formula & space group & case & functional & remark & result & measured \\
\hline
K2InBiI6 & R3 & - & HSE & - & computed minimum direct band gap 1.859 eV; hole effective mass (harmonic mean over directions) 0.251 mₑ & - \\
Hg$_2$CdMgSe$_4$ & P-1, No. 2 & +2.4% biaxial strain in the (010) plane & HSE & - & computed minimum direct band gap 2.088 eV & - \\
Na2NiO3 & C2/m & - & HSE & - & computed minimum direct band gap 2.623 eV & - \\
AlTlAgLiS$_4$ & I-4, No. 82 & - & HSEsol & - & computed minimum direct band gap 2.205 eV & - \\
C$_{22}$H$_{10}$Cl$_4$N$_2$ & P-1, No. 2 & at 6 GPa & r²SCAN+D3(BJ) & - & computed minimum direct band gap 1.404 eV & - \\
NiOs$_{2}$PdSn$_{4}$Ta$_{4}$ & I-4 & -1.5% biaxial strain in the (001) plane & r²SCAN & - & computed minimum direct band gap 1.000 eV & - \\
2H delafossite silver aluminium oxide & - & - & LDA & - & computed minimum direct band gap 2.642 eV & - \\
Cs$_2$GeCl$_3$Br & I4mm, No. 107 & on the lattice of Cs2SnCl3Br & HSE & - & computed minimum direct band gap 2.686 eV & - \\
lithium orthoarsenate (Li$_3$AsO$_4$) & P-43n, No. 218 & -1.5% biaxial strain in the (001) plane & r²SCAN & - & computed minimum direct band gap 4.854 eV & - \\
C$_{32}$H$_{16}$O$_6$ & P2$_1$/c, No. 14 & - & HSE06+D3(BJ) & doubtful: the cell isn't fully relaxed & computed minimum direct band gap 1.566 eV & - \\
TaK$_3$SeTe$_3$ & R3m, No. 160 & -1% uniaxial strain along [0001] & TASK & - & computed minimum direct band gap 2.271 eV & - \\
epsilon-iron monosilicide & P2$_1$3, No. 198 & at 4 GPa & GW (G0W0 from PBE) & - & computed minimum direct band gap 0.294 eV & FeSi (cubic FeSi (B20), P213) at ambient pressure: smallest direct gap = 0.07 eV (single crystal, 7 K, spectroscopic ellipsometry) \\
Ga2SeTe2 & Imm2 & +0.75% uniaxial strain along [100] & r²SCAN & - & computed minimum direct band gap 1.458 eV & unstrained Ga2SeTe2 (defect zincblende with ordered vacancy planes, F-43m): band gap = 1.22 eV (optical transmission and reflectance) \\
NbTl$_2$O$_3$F & I4mm, No. 107 & - & HSE & - & computed minimum direct band gap 3.566 eV & - \\
zinc monoselenide (ZnSe) & R3m, No. 160 & +1.5% biaxial strain in the (0001) plane & HSE & - & computed minimum direct band gap 2.223 eV & unstrained ZnSe (F-43m): band gap = 2.7 eV (bulk) \\
CsIBr6 & P-1 & started as P-1 & DD-r²SCANH & - & computed minimum direct band gap 3.552 eV & - \\